formula	symmetry	case	method	result	measured
CoIrSc2	No. 123	-	N12	total magnetic moment per atom 0.06 μ_B/atom	-
CoCaGe	No. 129	under an applied pressure of 6 GPa	GGA-PBEsol	computed electronic band gap 0.00 eV	-
CoCuMn2Se4	No. 111	-	PBEsol+DMFT	largest long-lived d-shell local moment in the paramagnetic state 3.652 μ_B; highest instantaneous on-site magnetic moment of the d electrons 3.822 μ_B	-
FeGaV6	No. 200	-	GGA-PBEsol	electronic DOS in a window of about ±0.2 eV centered on the Fermi energy 0.881 states/eV per atom	-
SiGe4	R-3m	-	HSE	computed lowest direct band-gap energy E_dir 1.008 eV	Si0.2Ge0.8 (hexagonal (lonsdaleite, 2H) random alloy, P63/mmc): band gap 0.57 eV (nanostructure, 4 K, photoluminescence)
Ti2Ru3Ni2Al3	P4mm	-	GGA-PBEsol	electronic DOS in a window of about ±0.2 eV centered on the Fermi energy 0.377 states/eV per atom	-
Cu2Pd3Sr	No. 191	-	M11-L	electronic DOS in a window of about ±0.2 eV centered on the Fermi energy 0.233 states/eV per atom	-
BiCdRbBr6	No. 149	-	GGA-PBEsol	bulk modulus B_0 11 GPa	-
Ga2B2N3P	No. 160	-	PET-OMAD-S (machine-learned potential)	elastic constant C44 94.95 GPa; Voigt-Reuss-Hill Poisson ratio ν_VRH 0.335; H_V (empirical estimate) 10.92 GPa; polycrystalline longitudinal sound velocity 7.775 km/s; transverse elastic wave velocity in the polycrystal 3.875 km/s; Debye temperature (elastic) 599.0 K	-
ScTiPd6	P4/mmm	-2% biaxial strain in the (001) plane	OFR2	atomic volume 14.7 Å³ per atom	-
In2Au4Ba3	No. 12	-	r²SCAN	electronic DOS in a window of about ±0.2 eV centered on the Fermi energy 0.609 states/eV per atom	-
Zr4TiAl3	Fmmm	-	GGA-PBEsol	computed electronic band gap 0.00 eV	-